First-principles data

crystal & space group & case & theory & calculated band gap [eV] & lab value \\
\hline
Ga4Te2SeS & - & 2D sheet, both in-plane lattice constants changed by -1.2% & HSE06@PBE & 2.26 & - \\
rock-salt tin monophosphide & - & - & r2SCAN+rVV10 & 0.00 & - \\
NbTaTiN3 & #44 & +3.6% biaxial strain parallel to (010), zero out-of-plane strain & DFT (PBE) & 0.00 & - \\
Ni2SrAs2 & #139 & using the SrCr2As2 cell parameters & SCAN & 0.00 & unstrained Ni2SrAs2 (I4/mmm): band gap 0 eV (a metal, no gap) \\
InPS4 & #82 & - & GW (G₀W₀@PBE) & 3.52 & band gap 3.44 eV \\
Zr3Si3N8 & #166 & uniaxially strained by +1% along [11-20] & DFT (PBEsol) & 0.93 & - \\
ZrCu2Cd & Fm-3m & - & PBE+SOC & 0.00 & - \\
Sn4SSeTe6 & #6 & using the Mo4SSeTe6 cell parameters & HSEsol & 0.00 & - \\
SnGe3Si2N8 & #6 & - & HSE06@PBE & 3.35 & - \\
TiSi3O8 & #10 & - & r2SCAN meta-GGA & 1.61 & - \\
ordered Bi2S1.5Te1.5 & - & 2D sheet, both in-plane lattice constants changed by +1.6% & HSE06 hybrid DFT & 0.92 & - \\
ordered Hf0.75Zr0.25O2 & #115 & - & GW (G₀W₀@PBEsol) & 6.11 & - \\
InAuO2 & #166 & uniaxially strained by -1% along [11-20] & SCAN & 0.00 & - \\
NiCoIrMo & #47 & using the NbIrCoNi cell parameters & DFT (PBEsol) & 0.00 & - \\
K2Ge2Si2O7 & #164 & - & HSE06@PBE & 4.60 & - \\
GaAlO3 & R3c & +0.8% uniaxial strain along [0001] & PBE+D3 & 3.86 & GaAlO3 (alloy, R-3c): band gap 6.45 eV (film, XPS energy-loss onset) \\
Al2GaN3 & #156 & - & GW (G₀W₀@PBE) & 4.14 & Al2GaN3 (alloy, P63mc): band gap 4.87 eV (film, optical transmittance and reflectance) \\
RbFeCl3 & P63/mmc & +1% biaxial strain in the (0001) plane & DFT (PBEsol) & 0.00 & - \\
AlBiSb2Te6 & #160 & ε_biax = +2.4% in the (0001) plane & rev-vdW-DF2 & 0.00 & - \\
Zr2PbBaO6 & #38 & - & HSE06 hybrid DFT & 5.00 & - \\
marcasite-type OsAs2 & - & - & PBE0 & 1.98 & optical gap 0.9 eV (300 K, direct) \\
MgGeN2 (magnesium germanium nitride) & #156 & - & HSE06 hybrid DFT & 1.45 & MgGeN2 (Pna21): band gap 4.28 eV (film, optical transmittance) \\
W4SeTe7 & P3m1 & - & GLLB-SC & 0.85 & - \\
MgCdZnO3 & P3m1 & +4.5% uniaxial strain along [0001], other dimensions held & HSE06@PBE & 1.80 & - \\
Cd2YNbO6 & Cc & - & HSE06@PBE & 4.12 & - \\
TiO2 & Fd-3m & -2.4% uniaxial strain along [001] & HSE06 hybrid DFT & 4.73 & unstrained TiO2 (anatase, I41/amd): band gap 3.2 eV \\
SiC (silicon carbide) & #8 & - & RPBE & 0.00 & SiC (phase not stated): band gap 2.86 eV (298 K, one of two polymorphs) \\
SnSi4C & #8 & -2.25% biaxial strain parallel to (010), zero out-of-plane strain & DFT (PBEsol) & 0.00 & - \\
delafossite RhCuO2 & #166 & uniaxially strained by +0.8% along [1-100] & r2SCAN meta-GGA & 0.97 & unstrained RhCuO2 (3-layer polytype, R-3m): band gap 1.9 eV (powder, absorption edge in diffuse reflectance) \\
GeSiO4 & C2 & - & r2SCAN+D3(BJ) & 4.87 & - \\
GeBi2Te4 & - & 2D sheet & PBE0@PBE & 1.88 & - \\
Ni3AgIn6 & P3m1 & -3.6% biaxial strain in the (11-20) plane, other dimensions held & DFT (PBE) & 0.00 & - \\